First-principles data

CeSi2 (cerium silicide) (No. 141)
functional: LDA
cell volume per atom: 18.8 Å³ per atom

Ga3N2As (No. 146), at 1.5 GPa
functional: PBEsol
cell volume per atom: 14.5 Å³ per atom

La2Pd4Sn3Si (P-4m2)
functional: PBEsol
cell volume per atom: 21.1 Å³ per atom

Mn4AgC2As (P-6m2)
functional: vdW-DF-cx
cell volume per atom: 11.4 Å³ per atom

MnRe2O8 (P-3m1), +1.5% biaxial strain in the (0001) plane
functional: r²SCAN+rVV10
remark: not the ground state; doubtful
cell volume per atom: 15.5 Å³ per atom

intermetallic TiMoCo10 (No. 148)
functional: SevenNet-l3i5 (machine-learned potential)
cell volume per atom: 11.4 Å³ per atom

V2O5 (vanadium oxide) (No. 51)
functional: PBEsol
cell volume per atom: 11.3 Å³ per atom
experiment: V2O5 (Pmmn): volume 12.80 Å³/atom (292 K, diffraction)

intermetallic LuGa2Al2 (No. 139)
functional: r²SCAN-L
cell volume per atom: 18.3 Å³ per atom

intermetallic Ta4Pt5 (No. 139)
functional: PET-OMat-S (machine-learned potential)
cell volume per atom: 16.5 Å³ per atom

intermetallic HfPd2In (No. 123), -1.5% uniaxial strain along [100]
functional: HSEsol
cell volume per atom: 17.6 Å³ per atom

Zr3Ni4Ge2Si2 (Immm), +3% biaxial strain in the (010) plane
functional: HSE06
cell volume per atom: 15.0 Å³ per atom

ScU3Cu8Si8 (scandium uranium copper silicide) (No. 107), +1.5% biaxial strain in the (001) plane
functional: PBEsol
cell volume per atom: 15.2 Å³ per atom

C6H14Cl2N2O2Zn (P-1), at 3 GPa
functional: rVV10
cell volume per atom: 9.0 Å³ per atom
experiment: C6H14Cl2N2O2Zn (P-1) at ambient pressure: volume 11.14 Å³/atom (150 K, diffraction)

Cu2In2Te3S (No. 5), +1.6% uniaxial strain along [001]
functional: PET-OMat-S (machine-learned potential)
cell volume per atom: 28.6 Å³ per atom

Hf3TiO8 (hafnium titanium oxide) (No. 166), at 15 GPa
functional: PET-OMat-S+D3(BJ) (machine-learned potential)
cell volume per atom: 9.8 Å³ per atom

C6Br6 (No. 14), -0.75% biaxial strain in the (100) plane
functional: HSE06+D3
cell volume per atom: 22.9 Å³ per atom

intermetallic Y2CuZn4Ga3 (No. 115), -2% biaxial strain in the (100) plane
functional: r2SCAN
cell volume per atom: 17.1 Å³ per atom

Cd3BN3 (No. 123)
functional: WC
cell volume per atom: 13.3 Å³ per atom

Sn2NbVO8F2 (No. 8)
functional: r2SCAN
cell volume per atom: 15.8 Å³ per atom

SO2 (No. 135)
functional: HSE06+D3
cell volume per atom: 14.4 Å³ per atom
experiment: SO2 (Aea2): volume 18.45 Å³/atom (143 K, diffraction)

AgGaSe2 (silver gallium selenide) (No. 40)
functional: r2SCAN
cell volume per atom: 25.2 Å³ per atom
experiment: AgGaSe2 (I-42d): volume 24.42 Å³/atom (diffraction)

anhydrous phase B (Mg14Si5O24), +1% biaxial strain in the (001) plane
functional: PBEsol
cell volume per atom: 9.9 Å³ per atom
experiment: unstrained Mg14Si5O24 (Pbam): volume 9.72 Å³/atom (diffraction)

L-cysteine form I (C3H7NO2S)
functional: MACE-MPA-0+D3(BJ) (machine-learned potential)
cell volume per atom: 9.6 Å³ per atom
experiment: volume 9.40 Å³/atom (30 K, diffraction)

intermetallic CoCu3Ni4 (No. 123)
functional: r2SCAN
cell volume per atom: 10.9 Å³ per atom

intermetallic Mg3WPd12 (No. 123), at 12 GPa
functional: PBEsol
cell volume per atom: 14.0 Å³ per atom

MgNb2Pt4Zn (R-3m)
functional: PET-OMat-S (machine-learned potential)
cell volume per atom: 16.5 Å³ per atom

intermetallic AuIn2 (No. 140)
functional: TM
cell volume per atom: 21.5 Å³ per atom
experiment: AuIn2 (Fm-3m): volume 22.91 Å³/atom (diffraction)

Ba3C (barium carbide) (No. 67)
functional: PBEsol
cell volume per atom: 37.6 Å³ per atom

Ga2B2As3Sb (P3m1)
functional: AM05
cell volume per atom: 19.1 Å³ per atom

C4H10NO5Re (No. 29)
functional: HSE06+D3
cell volume per atom: 9.5 Å³ per atom
experiment: volume 9.40 Å³/atom (100 K, diffraction)

Ba3CaAg4Se2Te2F4 (No. 107), +0.8% biaxial strain in the (001) plane
functional: PBEsol
cell volume per atom: 22.2 Å³ per atom

intermetallic VAl4 (No. 87)
functional: PET-OMat-S (machine-learned potential)
cell volume per atom: 15.4 Å³ per atom